| Formula | Symmetry | System | Functional | Result | expt. |
|---|---|---|---|---|---|
| Ba3Fe2O9H4 | P1, No. 1 | - | r2SCAN+rVV10 | ΔEf -2.0 eV/atom | - |
| Sr8Cu3In4N5 (strontium copper indium nitride) | Immm, No. 71 | - | r2SCAN | ΔEf -0.6 eV/atom | - |
| Ag2Mn3O8 (silver manganese oxide) | C2/m, No. 12 | element: H | r2SCAN+U | calculated band gap after filling with hydrogen 1.10 eV | - |
| NaSrIn8 intermetallic | P4/mmm, No. 123 | - | r2SCAN | V/N 29 Å3/atom | - |
| CsSiIO6 | P312, No. 149 | - | HSE06 | calculated energy gap 4.8 eV | - |
| ScHS | P-6m2, No. 187 | - | r2SCAN | calculated direct band gap 1.23 eV | - |
| TeSe2 | P-3m1 | - | vdW-DF-cx | ΔEf 0.0 eV/atom | - |
| Ca3In | Fm-3m | - | r2SCAN | crystal density 3.01 g cm⁻³; energy relative to competing phases 112 meV/atom; cohesive energy 2.44 eV/atom; density of states at the Fermi level 0.78 per eV per atom | - |
| B8Se12S3I6 | P63/m, No. 176 | - | r2SCAN+rVV10 | crystal density 3.81 g cm⁻³; energy relative to competing phases 35 meV/atom; cohesive energy 3.63 eV/atom | - |
| Pt3Tl2Se2S2 | P2/m, No. 10 | - | r2SCAN+rVV10 | crystal density 10.11 g cm⁻³; cohesive energy 4.28 eV/atom | - |
| RhH3 (rhodium hydride) | R-3c, No. 167 | NM calculation | r2SCAN | crystal density 6.42 g cm⁻³ | - |
| TlCuF6 (thallium copper fluoride) | R-3, No. 148 | - | r2SCAN+rVV10 | calculated energy gap 1.9 eV | - |
| Na2Mg6O7 (sodium magnesium oxide) | R-3m, No. 166 | - | r2SCAN | V/N 11 Å3/atom | - |
| CsRhF6 (cesium rhodium fluoride) | R-3, No. 148 | - | r2SCAN | total magnetic moment per atom 0.0 μB/atom | - |
| Lu2NbO6H | P-1, No. 2 | - | r2SCAN | V/N 11 Å3/atom | - |
| YbLu2F8 (ytterbium lutetium fluoride) | Cm, No. 8 | - | r2SCAN | crystal density 8.20 g cm⁻³; energy relative to competing phases 27 meV/atom; cohesive energy 5.88 eV/atom | - |
| CaMgSi | Pnma | - | r2SCAN | V/N 23 Å3/atom | volume = 22.93 Å³/atom (296 K, diffraction) |
| manganese hexafluorozirconate | P63/mmc, No. 194 | - | r2SCAN+U | V/N 18 Å3/atom | - |
| bismuth sulfoiodide | Pnma, No. 62 | - | HSE06 | calculated direct band gap 2.61 eV | - |
| RbCsGeF6 | P3m1, No. 156 | - | PBEsol, Reuss's bound at 300 K | Reuss-averaged bulk modulus at room temperature (PBEsol) 8.8 GPa | - |
| Ti2Ni9Sn intermetallic | R-3m, No. 166 | - | r2SCAN | V/N 12 Å3/atom | - |
| WRuB2 (tungsten ruthenium boride) | Pmc21, No. 26 | - | r2SCAN | crystal density 12.69 g cm⁻³; energy relative to competing phases 138 meV/atom; cohesive energy 6.89 eV/atom; density of states at the Fermi level 0.54 per eV per atom | - |
| 2H delafossite cuprous ferrite | - | - | r2SCAN+U | ΔEf -1.3 eV/atom | CuFeO2 (R-3m): formation enthalpy = -127.3 kcal/mol, or -1.38 eV/atom (single crystal, 298 K) |
| EuNi4Cu intermetallic | P6/mmm, No. 191 | - | r2SCAN | ΔEf -0.1 eV/atom | - |